Simulation summary

r2SCAN+U predicts that HfNiO3 (No. 148) has a crystal density of 8.37 g/cm^3 and an E_hull (compound itself excluded from the hull) of 112 meV per atom. r²SCAN gives stishovite-type BeF2 a volume of 7.5 Å³ per atom. As measured, BeF2 (P6222) has a volume of 12.43 Å³/atom (diffraction). r²SCAN predicts that Nb2GaScO8 (No. 3) has a shear modulus of elasticity of 72 GPa and a tensile modulus of 192 GPa. Boltzmann equation in r2SCAN+rVV10 predicts that Mg3VS4 (R-3m) (remark: without scattering by spins) has a lattice thermal conductivity anisotropy ratio κ_max/κ_min at 300 K (BTE, r2SCAN) of 1.20, a r2SCAN BTE phonon thermal conductivity κph in the direction of poorest heat conduction at 300 K of 9.08 W m⁻¹ K⁻¹ and an average lattice thermal conductivity at 300 K (r2SCAN+rVV10) of 10.3 W m⁻¹ K⁻¹. r²SCAN predicts that Ga2GeTe (No. 122) (temperature: 300, carriers: holes, doping: 19) has a ratio of POP to total scattering rate for holes in the pristine crystal at T = 300 K of 76 %, an intrinsic hole–polar-phonon scattering rate at 300 K of 13.7 per ps, a valence-band deformation potential of 1.8 eV and an ion-clamped dielectric constant passed to AMSET of 13.6. r²SCAN gives BiBr3 (No. 167) a volume of 34.6 Å³ per atom. Experimentally, BiBr3 (C2/m) has a volume of 36.37 Å³/atom (diffraction). HSEsol predicts that CuLiGe2Te3 (No. 8) has a net magnetization of 0.00 μB per atom. r²SCAN predicts that TiPtO4 (No. 109) has a formation enthalpy of -1.96 eV atom⁻¹. r²SCAN predicts that ScZn2CuO4 (No. 164) (temperature: 300) has a lattice contribution to the thermal conductivity at 300 K, maximized over direction (Boltzmann equation, r2SCAN functional) of 19.79 W m⁻¹ K⁻¹, an average LTC at 300 K excluding isotope scattering, from r2SCAN Boltzmann transport calculations of 18.33 W m⁻¹ K⁻¹, a Γ_4ph/Γ_total of heat-carrying phonons at 300 K (r2SCAN, BTE) of 8.8 %, a phonon MFP at 50% of cumulative κL at 300 K from the Boltzmann transport equation with r2SCAN of 54.3 nm, an a-axis lattice thermal conductivity at 300 K (r2SCAN, phonon BTE) of 19.79 W m⁻¹ K⁻¹ and a b-axis κl at T = 300 K obtained by solving the BTE with the r²SCAN functional of 19.79 W m⁻¹ K⁻¹. AMSET (r2SCAN's bands fitted to HSE06's, with spin-orbit coupling) gives Ga5InN6 (No. 26) (temperature: 300, bands: hse06, carriers: holes, doping: 19) a Seebeck coefficient calculated with AMSET at 300 K and a hole concentration of 10¹⁹ cm⁻³ of 392 μV K⁻¹, an AMSET power factor S²σ at optimal hole doping at 300 K of 28.4 μW/(cm K²), a maximum p-type power factor along the best axis at 300 K from AMSET of 36.8 μW/(cm K²), a best-to-worst-axis S²σ ratio at 300 K from AMSET, at the hole concentration that maximises the best-axis S²σ of 1.8 and a figure of merit zT at 300 K and optimal hole doping, using an assumed value of κl of 0.55. r²SCAN predicts that MgHf4Al4C7 (P-3m1) has a crystal density of 8.12 g/cm^3, a cohesive energy per atom of 6.51 eV atom⁻¹ and an electronic DOS g(EF) of 0.17 per eV per atom. HSE06, with r2SCAN's spin-orbit correction and a shift set by hand gives MoO3 (No. 4) (wavelength: 355, thickness: 2000, diameter: 50, bias: 3, gap: HSE06, bands: semilocal, shift: 0.29) (remark: with an input set by hand) a calculated photodiode Eg of 3.09 eV. Boltzmann equation in PET-OMat, on a structure that the potential relaxed and DFT didn't predicts that Er2VO5 (Pnma) (temperature: 300) (remark: without scattering by spins) has a κ_lat along the b axis at 300 K from the phonon Boltzmann equation with a machine-learned potential of 7.34 W m⁻¹ K⁻¹ and a κph ∥ c (300 K, BTE, ML potential) of 5.04 W m⁻¹ K⁻¹. r2SCAN+rVV10 predicts that InNaO2 (No. 166) has a volume of 12.2 Å³ per atom. r²SCAN gives TcPaGe (No. 62) a volume of 19.2 Å³ per atom. r²SCAN predicts that YLa2O4 (No. 227) has a ⟨ε2^inter⟩ (λ = 800–2500 nm) of 4.4, a mean absorption cross section per unit volume of a small sphere in water at wavelengths from 700 to 1350 nm of 10.2 μm² per μm³ and a mean absorption cross section per unit volume of a small sphere in water at wavelengths from 400 to 700 nm of 10.3 μm² per μm³. a fit to the RPA's screening (on r2SCAN's bands) gives Zn2HfTiN4 (Pc) a screening parameter μ of 1.45 Å⁻¹. HSE06 predicts that NiPtO3 (R3c) (temperature: 300) has a 4-phonon scattering normalised by total scattering for heat-transporting modes at 300 K (phonon Boltzmann equation, HSE06 hybrid DFT) of 2.5 % and a phonon mean free path at 50% cumulative lattice thermal conductivity at 300 K (BTE, HSE06) of 235.0 nm. r²SCAN predicts that NaMo3O8 (Amm2) has a volume of 12.4 Å³ per atom. r²SCAN gives CuGeSi3As3 (No. 8) a volume of 20.8 Å³ per atom. r²SCAN predicts that HgAs2 (No. 96) has a volume of 26.4 Å³ per atom. r²SCAN predicts that Sn3MoTa6Hf2 (No. 66) has a formation enthalpy of -0.07 eV atom⁻¹. Boltzmann equation in r2SCAN+rVV10 gives InGaAs2 (I-42d) a relative coherence contribution to the lattice thermal conductivity at 300 K (BTE, r2SCAN) of 1.02 %, a lattice thermal conductivity anisotropy ratio κ_max/κ_min at 300 K (BTE, r2SCAN) of 1.13, a r2SCAN BTE phonon thermal conductivity κph in the direction of poorest heat conduction at 300 K of 15.34 W m⁻¹ K⁻¹, a mean relative phonon linewidth at 300 K (BTE, r2SCAN) of 0.79 % and an average lattice thermal conductivity at 300 K (r2SCAN+rVV10) of 16.6 W m⁻¹ K⁻¹. Measurements on In0.5Ga0.5As (alloy, F-43m) find a thermal conductivity of 0.05 W/(cm K) (polycrystal, lattice part, minimum of the alloy series). r²SCAN predicts that AsP (No. 225) has a volume of 17.3 Å³ per atom. r²SCAN predicts that Ca2FePdH6 (Fm-3m) has a volume of 9.3 Å³ per atom. r²SCAN gives WNbTi2C4 (No. 119) a volume of 10.4 Å³ per atom. r²SCAN gives Gd2Si2O7 (No. 12) a K0 of 141 GPa. r²SCAN predicts that OsS2 (No. 58) has a formation enthalpy of -0.47 eV atom⁻¹. Experimentally, OsS2 (Pa-3) has a formation enthalpy of -35 kcal/mol (298 K). r²SCAN gives CdSiP2 (No. 122) a crystal density of 3.96 g/cm^3, an E_hull (compound itself excluded from the hull) of -114 meV per atom and a cohesive energy per atom of 3.42 eV atom⁻¹. Experiment gives CdSiP2 (I-42d) a density of 4 g/cm³ (chalcopyrite). r²SCAN predicts that MgAg2SiTe4 (No. 121) (temperature: 300) has a lattice contribution to the thermal conductivity at 300 K, maximized over direction (Boltzmann equation, r2SCAN functional) of 1.30 W m⁻¹ K⁻¹, an average LTC at 300 K excluding isotope scattering, from r2SCAN Boltzmann transport calculations of 1.20 W m⁻¹ K⁻¹, a Γ_4ph/Γ_total of heat-carrying phonons at 300 K (r2SCAN, BTE) of 25.5 %, a phonon MFP at 50% of cumulative κL at 300 K from the Boltzmann transport equation with r2SCAN of 28.6 nm, an a-axis lattice thermal conductivity at 300 K (r2SCAN, phonon BTE) of 1.30 W m⁻¹ K⁻¹ and a b-axis κl at T = 300 K obtained by solving the BTE with the r²SCAN functional of 1.30 W m⁻¹ K⁻¹. r2SCAN+U predicts that Pt2Pd2Ni4Zn3CdO16 (No. 5) has a Debye sound velocity of 3.06 km/s, a longitudinal sound velocity along the fastest direction of 6.02 km/s, a slowest speed of sound in any crystal direction of 2.37 km/s, a characteristic acoustic impedance of the polycrystalline material of 43.4 MRayl and a Cahill minimum thermal conductivity κ_min at 300 K of 1.07 W m⁻¹ K⁻¹. r2SCANh gives ordered Sn0.75Ge0.25S (No. 146) (remark: without LO-TO splitting) a top zone-centre optical mode of 306 cm⁻¹.